{"compound": "ZnNi2Cu3", "space_group": "P6/mmm", "method": "DFT (PBEsol)", "calculated VBM–CBM gap [eV]": 0.0}
{"compound": "Sc2GeTe4", "space_group": "C2/m", "method": "r2SCAN meta-GGA", "remark": "doubtful: it includes the strain energy of another functional's geometry", "ΔHf [eV atom⁻¹]": -1.0}
{"compound": "Zn3Ga2", "space_group": "P-3m1", "method": "r2SCAN meta-GGA", "average volume per atom [Å^3/atom]": 17}
{"compound": "Cd3ZnS2Te2", "space_group": "P3m1", "system": "at a pressure of 6 GPa", "method": "r2SCAN meta-GGA", "min. optical phonon freq. at Γ (imag. as negative) [1/cm]": 10.90}
{"compound": "antiperovskite Ca3SnO", "space_group": "Pm-3m", "method": "PET-OMAD-S (machine-learned potential)", "remark": "without LO-TO splitting", "highest Γ-point phonon frequency [1/cm]": 289}
{"compound": "LiLuOS", "space_group": "P4/nmm", "method": "DFT (PBEsol)", "ε(0)": 27}
{"compound": "MgZnO2", "space_group": "P-3m1", "system": "uniaxially strained by -0.5% along [0001]", "method": "LMBJ", "calculated direct gap Eg,dir [eV]": 3.946, "experiment": "MgZnO2 (alloy, P63mc): band gap 4.5 eV (film)"}
{"compound": "Pb4S2SeTe", "space_group": "Cm", "method": "DFT-LDA", "remark": "doubtful: it includes the strain energy of another functional's geometry", "ΔHf [eV atom⁻¹]": -0.5}
{"compound": "BaZnOS", "space_group": "P63mc", "method": "SevenNet-l3i5 (machine-learned potential)", "min. optical phonon freq. at Γ (imag. as negative) [1/cm]": 45.36}
{"compound": "Mg3In", "space_group": "P63/mmc", "method": "DFT (PBEsol)", "basal-plane resistivity due to electron-phonon scattering at room temperature [μΩ-cm]": 9.186, "e-ph resistivity at room temperature (I ∥ c) [μΩ-cm]": 8.595, "electron-phonon mass enhancement parameter λ": 0.420, "average distance an electron travels between collisions at room temperature [nm]": 12.07}
{"compound": "Fe4PtNi", "space_group": "Cmmm", "method": "DFT (PBEsol)", "longitudinal sound velocity vl (polycrystalline) [km s⁻¹]": 4.930, "aggregate shear-wave velocity VS [km s⁻¹]": 2.315, "Debye temperature from elastic constants [K]": 340.1}
{"compound": "CoNi2InSb", "space_group": "P3m1", "method": "DFT-LDA", "average volume per atom [Å^3/atom]": 15}
{"compound": "Cu2InAlSeS3", "space_group": "P1", "method": "DFT (PBEsol)", "remark": "doubtful", "ε(0)": 11}
{"compound": "CrNbWN3", "space_group": "P3m1", "method": "DFT (PBEsol)", "remark": "not the ground state; doubtful", "average volume per atom [Å^3/atom]": 10}
{"compound": "LaScRh", "space_group": "P4/nmm", "method": "PET-MAD-S 1.6 (machine-learned potential)", "remark": "doubtful: it relaxed to a cell whose proportions differ from the given one's by over 8%", "Hill-averaged shear modulus GH [GPa]": 6.04, "Young's modulus (Voigt–Reuss–Hill average) [GPa]": 17.63, "elastic tensor component C11 [GPa]": 78.86, "elastic tensor component C12 [GPa]": 62.68, "elastic tensor component C13 [GPa]": 64.06, "elastic tensor component C33 [GPa]": 107.7}
{"compound": "Sc2In2S", "space_group": "R-3m", "method": "r2SCAN meta-GGA", "remark": "without LO-TO splitting", "highest Γ-point phonon frequency [1/cm]": 359}
{"compound": "ZnBi2SnO6", "space_group": "R3", "method": "DFT (PBEsol)", "average volume per atom [Å^3/atom]": 13}
{"compound": "B2NP", "space_group": "I-42d", "system": "at 3 GPa", "method": "r2SCAN meta-GGA", "min. optical phonon freq. at Γ (imag. as negative) [1/cm]": 413.6, "κl,avg (300 K) [W/mK]": 201.9, "κph(300 K) perpendicular to the c axis [W/mK]": 208.1, "lattice contribution to the c-axis thermal conductivity at room temperature [W/mK]": 189.4, "isotopically pure lattice thermal conductivity κ_pure at room temperature, averaged over x, y and z [W/mK]": 218.3}
{"compound": "LaLuCo2Si2", "space_group": "Imma", "system": "+1.2% uniaxial strain along [100]", "method": "PBEsol+DMFT", "largest lasting magnetic moment of any d shell in the paramagnetic regime [μB]": 0.150, "instantaneous d-shell moment (maximum over sites) [μB]": 1.390, "quasiparticle mass enhancement": 1.164}
{"compound": "GaAl3BP5", "space_group": "R3m", "system": "+2% equibiaxial strain in (0001), other strain components zero", "method": "PET-OMat-S+D3(BJ) (machine-learned potential)", "E_strained − E_unstrained [meV/atom]": 9.951, "half-trace of the in-plane stress tensor (compression negative) [GPa]": 4.147}
{"compound": "CdSn4SeTe4", "space_group": "I4mm", "method": "r²SCAN+rVV10", "average volume per atom [Å^3/atom]": 30}
{"compound": "CaIrGe2", "space_group": "R-3m", "method": "DFT (PBEsol)", "remark": "without LO-TO splitting", "highest Γ-point phonon frequency [1/cm]": 222}
{"compound": "BaTiS3", "space_group": "C2/m", "method": "r2SCAN meta-GGA", "remark": "without LO-TO splitting", "highest Γ-point phonon frequency [1/cm]": 413, "experiment": "BaTiS3 (hexagonal room-temperature phase, P63cm): highest zone-centre phonon 385 cm⁻¹ (300 K, polarized Raman)"}
{"compound": "BaAu2B2", "space_group": "I4/mmm", "method": "OFR2", "DOS near EF (about ±0.2 eV) [states/eV per atom]": 0.351}